With DFT (PBE), we obtain for the point defect Pb_Ga in GaInN2 (space group No. 156) (sublattice concentration 1/9) a unit-cell edge length a of 3.436 Å, a lattice constant c of 5.600 Å, a mean dopant-site bond length (CN = 4) of 2.293 Å and a relative change in mean atomic volume of 2.949 %.

Calculations on the point defect Ga_Ni in FeNiPt2 (space group No. 123) (sublattice concentration 1/8) with DFT (LDA) (remark: not the ground state) yield a unit-cell edge length a of 3.800 Å, a lattice constant c of 3.584 Å, a mean dopant-site bond length (CN = 12) of 2.669 Å and a relative change in mean atomic volume of 0.772 %.

Calculations on Nb2Zr (space group No. 227) with DFT (PBEsol) yield a unit-cell edge length a of 7.762 Å.

Calculations on GeSi (space group No. 44) with DFT (PBE) yield a unit-cell edge length a of 3.963 Å, a unit-cell parameter b of 3.965 Å and a lattice constant c of 27.95 Å.

With DFT (PBEsol), we obtain for cubic GeTe a unit-cell edge length a of 5.893 Å and a calculated density of 6.499 g cm⁻³. Measurements on it find a = 6.012 Å (β, cubic) and a density of 6.14 g/cm³ (halite).

Calculations on LiMgVO4 (space group Cmcm) with DFT (PBE) yield a unit-cell edge length a of 5.686 Å, a unit-cell parameter b of 8.660 Å and a lattice constant c of 6.282 Å. In experiments on it, a = 5.628, b = 8.612, c = 6.238 Å (293 K, diffraction, on the paper's own axes).

Calculations on the point defect C_Ge (site 1 of 2) in Ge2STe (space group No. 8) (sublattice concentration 1/18) with DFT (PBEsol) yield a unit-cell edge length a of 7.067 Å, a unit-cell parameter b of 3.947 Å, a lattice constant c of 6.757 Å, a mean dopant-site bond length (CN = 6) of 2.697 Å and a relative change in mean atomic volume of -1.528 %.

Calculations on PtSeTe (space group No. 156) with PBE+D3(BJ) yield a unit-cell edge length a of 3.925 Å, a lattice constant c of 4.890 Å, a calculated density of 10.22 g cm⁻³, an average nearest-neighbor distance of 2.611 Å and a mean spacing of neighbouring layers of 4.890 Å.

With DFT (PBEsol), we obtain for Ge5Si3 (space group No. 25) ((100) biaxial strain ε = +0.75% (a {110} plane of the underlying cubic structure)) a unit-cell edge length a of 3.943 Å, a unit-cell parameter b of 7.968 Å and a lattice constant c of 5.616 Å.

With DFT (r2SCAN), we obtain for B substituting for C in C (space group Fd-3m) (1 in 32) a unit-cell edge length a of 3.569 Å, a mean dopant-site bond length (CN = 4) of 1.588 Å and a relative change in mean atomic volume of 0.999 %.

With PBE+D3(BJ), we obtain for the point defect N_O (site 3 of 3) in O5Sb2 (space group No. 63) (sublattice concentration 1/30) a unit-cell edge length a of 4.003 Å, a unit-cell parameter b of 10.16 Å, a lattice constant c of 9.749 Å, a mean dopant-site bond length (CN = 3) of 2.107 Å and a relative change in mean atomic volume of 0.418 %.

With DFT (PBE), we obtain for CGeSi2 (space group No. 160) a unit-cell edge length a of 3.452 Å and a lattice constant c of 35.87 Å.

With DFT (PBEsol), we obtain for the point defect Ti_Cr in bcc Cr (3.12% Ti substitution) a unit-cell edge length a of 2.824 Å, a mean dopant-site bond length (CN = 8) of 2.491 Å and a relative change in mean atomic volume of 0.962 %.

Calculations on Ti substituting for Nb in NbRu2Al (space group Fm-3m) (1 in 8) with DFT (r2SCAN) yield a unit-cell edge length a of 6.143 Å, a mean dopant-site bond length (CN = 8) of 2.654 Å and a relative change in mean atomic volume of -0.598 %.

Calculations on gamma-BrCu (space group No. 216) with DFT (r2SCAN) yield a unit-cell edge length a of 5.657 Å. Experiment gives it a = 5.68 Å (cubic).

With DFT (PBEsol), we obtain for the point defect O_N (next to 1 In and 3 Y) in Al2InN6Y3 (space group No. 157) (16.7% O substitution) a unit-cell edge length a of 6.201 Å, a lattice constant c of 5.324 Å, a mean dopant-site bond length (CN = 4) of 2.193 Å and a relative change in mean atomic volume of -0.091 %.

Calculations on LiSbS2 (space group C2/c) (under +0.5% of biaxial strain in the (100) plane ({112} on the underlying tetragonal axes)) with DFT (PBEsol) yield a unit-cell edge length a of 7.589 Å, a unit-cell parameter b of 7.634 Å and a lattice constant c of 6.645 Å. Experimentally, LiSbS2 (C2/c) has a = 8.021, b = 7.924, c = 6.699 Å (293 K, powder X-ray diffraction, on the paper's own axes).

Calculations on Hf3WO8 (space group Cmmm) with DFT (PBE) yield a unit-cell edge length a of 6.850 Å, a unit-cell parameter b of 6.927 Å, a lattice constant c of 6.358 Å, a calculated density of 9.327 g cm⁻³, an average nearest-neighbor distance of 2.055 Å and a shortest interatomic contact of 2.022 Å.

Calculations on MgO2Zn (space group No. 166) with DFT (PBEsol) yield a unit-cell edge length a of 3.007 Å, a lattice constant c of 14.62 Å, a calculated density of 5.296 g cm⁻³, an average nearest-neighbor distance of 2.112 Å and a shortest interatomic contact of 2.104 Å.

With DFT (PBEsol), we obtain for a (110)-oriented film of AgSc (thickness: approx. 7 Å) a unit-cell edge length a of 3.385 Å, a unit-cell parameter b of 4.787 Å, an average nearest-neighbor distance of 2.858 Å and a distance between the outermost atomic planes of 4.760 Å.

With DFT (PBEsol), we obtain for AlB2-type B2Sc a unit-cell edge length a of 3.125 Å, a lattice constant c of 3.480 Å, a calculated density of 3.756 g cm⁻³, an average nearest-neighbor distance of 2.038 Å and a shortest interatomic contact of 1.804 Å. In experiments on it, a = 3.148 Å (AlB2 type, X-ray powder diffraction) and the density is 3.67 g/cm³ (hexagonal).

Calculations on the point defect F_O (4-fold site) in HfO3Sr (space group No. 74) (8.33% F substitution) with DFT (r2SCAN) yield a unit-cell edge length a of 5.809 Å, a unit-cell parameter b of 8.079 Å, a lattice constant c of 5.845 Å, a mean dopant-site bond length (CN = 2) of 2.204 Å and a relative change in mean atomic volume of 0.930 %.

Calculations on CdHgBr4 (space group P-4m2) (under +0.75% of biaxial strain in the (001) plane) with PBE+D3(BJ) yield a unit-cell edge length a of 4.205 Å and a lattice constant c of 11.26 Å.

Calculations on Mo2SSeTe2 (space group No. 156) with PBE+D3(BJ) yield a unit-cell edge length a of 3.347 Å and a lattice constant c of 13.04 Å.

Calculations on FeGaMo (space group No. 107) with DFT (PBEsol) (remark: doubtful) yield a unit-cell edge length a of 2.822 Å, a lattice constant c of 9.679 Å, a calculated density of 9.541 g cm⁻³, an average nearest-neighbor distance of 2.483 Å and a shortest interatomic contact of 2.459 Å.

With r2SCAN+D3(BJ), we obtain for the point defect Sn_Sb (next to 3 Se and 3 Te) in Sb2SeTe2 (space group No. 160) (sublattice concentration 1/14) a unit-cell edge length a of 4.190 Å, a lattice constant c of 30.03 Å, a mean dopant-site bond length (CN = 6) of 3.012 Å and a relative change in mean atomic volume of -0.498 %.

Calculations on Ge2IN (space group No. 31) with rev-vdW-DF2 yield a unit-cell edge length a of 3.747 Å, a unit-cell parameter b of 9.673 Å, a lattice constant c of 5.146 Å, a calculated density of 5.096 g cm⁻³, an average nearest-neighbor distance of 2.196 Å and a mean spacing of neighbouring layers of 9.673 Å.

With DFT (LDA), we obtain for theta-Al2Cu a unit-cell edge length a of 5.952 Å, a lattice constant c of 4.744 Å, a calculated density of 4.645 g cm⁻³, an average nearest-neighbor distance of 2.480 Å and a shortest interatomic contact of 2.372 Å. As measured, Al2Cu (I4/mcm) has a = 6.06 Å (C16) and a density of 4.27 g/cm³ (θ).

Calculations on OZn with DFT (PBEsol) yield a unit-cell edge length a of 3.231 Å and a lattice constant c of 5.216 Å. Experimentally, OZn (P63mc) has a = 3.25, c = 5.21 Å.

Calculations on the point defect Ta_W in hP12-B2W (space group No. 194) (8.33% Ta substitution) with DFT (r2SCAN) yield a unit-cell edge length a of 3.016 Å, a lattice constant c of 14.01 Å, a mean dopant-site bond length (CN = 10) of 2.360 Å and a relative change in mean atomic volume of 0.498 %.

With DFT (r2SCAN), we obtain for Mg2SSe3Zn2 (space group No. 156) a unit-cell edge length a of 4.054 Å and a lattice constant c of 13.26 Å.

With DFT (PBE), we obtain for a sheet of BSb a unit-cell edge length a of 3.738 Å and a distance between the outermost atomic planes of 0.000 Å.